First-principles data

ZrTi7N8 (Cmmm), S substituting for N (site 1 of 3), 1 in 16
functional: PBEsol
density of states within about 0.4 eV of the Fermi level: 0.411 states/eV per atom

Cs4Cu3NiAs4 (P1, triclinic)
functional: PET-OMat-S (machine-learned potential)
energy of formation: -0.29 eV per atom

CaS2O6 (R3, rhombohedral), atomically thin sheet, 1 layer
functional: r2SCAN+D3(BJ)
ionization potential: 8.55 eV

delafossite silver indium oxide (R-3m, rhombohedral), Lu_In center, 1 in 7
functional: HSE06
remark: doubtful: it includes the strain energy of another functional's geometry
substitution energy: -4.83 eV

ThZrTiO6 (Cm, monoclinic)
functional: HSE06
computed widest gap near the Fermi level: 5.021 eV
computed gap between filled and empty levels: 5.021 eV

AgNCO (Cmcm, orthorhombic), Cr_Ag center, 12.5% Cr
functional: mTASK
computed widest gap near the Fermi level: 0.921 eV
computed gap between filled and empty levels: 0.189 eV
experiment: undoped AgNCO (Cmcm): optical gap = 4.0 eV (optical)

MnAlTe4 (P2/m, monoclinic), atomically thin sheet, 1 layer
functional: rev-vdW-DF2+SOC
largest spin moment on one atom: 2.978 μB
largest orbital moment on one atom, in size: 0.100 μB

K3F2Br (100) (Immm, orthorhombic), 4.3 Å film
functional: WC
ionization potential: 5.06 eV

HfAgGe2 (P4/nmm, tetragonal), Sn_Ge center (next to 4 Ge and 4 Hf), 1 in 16
functional: r²SCAN
lattice constant a: 3.863 Å
lattice constant c: 9.620 Å
mean distance from the doped site to its 8 nearest neighbours: 2.880 Å
change in volume per atom: 1.170 %

TeSO4 (100) (Ima2, orthorhombic), 9.9 Å film
functional: BEEF-vdW
ionization potential: 6.57 eV

TaNb3N4O4 (C2)
functional: PBEsol
longitudinal speed of sound in a polycrystal: 6.795 km/s
transverse speed of sound in a polycrystal: 3.233 km/s
elastic Debye temperature: 460.4 K

Sn2BiSbSe5 (Cm, monoclinic)
functional: r²SCAN
energy of formation: -0.34 eV per atom

ordered Hf0.5Zr0.375Ti0.125 (Pmn21, orthorhombic), Y_Zr center (site 1 of 2), 1 in 12
functional: r²SCAN
substitution energy: 0.47 eV

Ba2RhNi (R3m, rhombohedral)
functional: SOGGA
density of states within about 0.4 eV of the Fermi level: 1.076 states/eV per atom
largest spin moment on one atom: 0.000 μB

Mg3DyY2ZnSi2 (Amm2, orthorhombic)
functional: PBEsol
volume: 21.1 Å³ per atom

Rb3TaS2Se2 (Fmm2, orthorhombic), As_S center, 12.5% As
functional: PBEsol
net spin moment of the cell: 1 μB
largest spin moment on one atom: 0.332 μB

Y8Co3IrPd2 (Pm, monoclinic)
functional: PET-OMat-S (machine-learned potential)
volume: 22.3 Å³ per atom

BaZnGa (Pnma), (010) surface, 7.3 Å film
functional: HSE06
computed band gap: 0.00 eV

ordered LaPd3Sn0.5Ge0.5 (C2/m, monoclinic)
functional: PET-MAD-S 1.6 (machine-learned potential)
bulk modulus: 86 GPa

NbIr2Rh (P4/mmm, tetragonal), Zr_Nb center, 1 in 8
functional: r2SCAN+SOC
substitution energy: -0.75 eV

ordered Hf0.5Ti0.5RhSi (Pmn21, orthorhombic)
functional: r²SCAN
density of states within about 0.4 eV of the Fermi level: 0.643 states/eV per atom
shear modulus (Hill average): 103.1 GPa
Young's modulus (Hill average): 264.3 GPa
energy of mixing from TiRhSi and HfRhSi in the Pnma structure: 6.68 meV/atom
Poisson's ratio (Hill average): 0.282
longitudinal speed of sound in a polycrystal: 6.136 km/s

ordered SrHf0.5Ti0.5O3 (I4/m, tetragonal)
functional: WC
remark: doubtful: it includes the strain energy of another functional's geometry
energy of mixing from SrTiO3 and SrHfO3 in the I4/mcm structure: 9.068 meV/atom

LaAgGeTe3 (P21/m, monoclinic)
functional: r²SCAN
computed widest gap near the Fermi level: 1.277 eV
computed gap between filled and empty levels: 1.277 eV

SnGeTe2 (Pmc21)
functional: r2SCAN+rVV10
computed smallest direct gap: 0.611 eV

WTiO4 (001) (P21, monoclinic), 15.2 Å film
functional: PBEsol
ionization potential: 6.01 eV

LiLa2CuO2S2 (P-4m2, tetragonal), Cd_Cu center, 1 in 4
functional: SCAN
remark: doubtful: it includes the strain energy of another functional's geometry
substitution energy: 1.69 eV

Y3Al4Ge2 (P31m, trigonal), neutral Al_Ge center, 27-atom cell
functional: PBEsol
remark: doubtful: the average over energy may be far from the value at the Fermi level itself, and can even change the other way
density of states within about 0.4 eV of the Fermi level: 0.436 states/eV per atom

ordered TlBr0.8I0.2 (100) (C2/m, monoclinic), 13.5 Å film
functional: r2SCAN-L
remark: doubtful: it includes the strain energy of another functional's geometry
surface energy: 0.19 J/m²

HfZr3Ir4Sn4 (Pm)
functional: r²SCAN
density of states within about 0.4 eV of the Fermi level: 0.467 states/eV per atom
energy of mixing from HfIrSn and ZrIrSn in the Pnma structure: 0.130 meV/atom

aluminum selenide, thin film exposing the (110) face, about 7 Å thick, with Te for the outermost Se
functional: LDA
computed band gap: 1.74 eV

Ca3IrAl3Si2 (P-62m, hexagonal)
functional: PBEsol
remark: without LO-TO splitting
top optical phonon: 348 cm⁻¹

digallium pentatelluride (I4/m, tetragonal), Hf_Ga center, 1 in 8
functional: r²SCAN
lattice constant a: 8.148 Å
lattice constant c: 6.957 Å
mean distance from the doped site to its 4 nearest neighbours: 2.756 Å
change in volume per atom: 0.709 %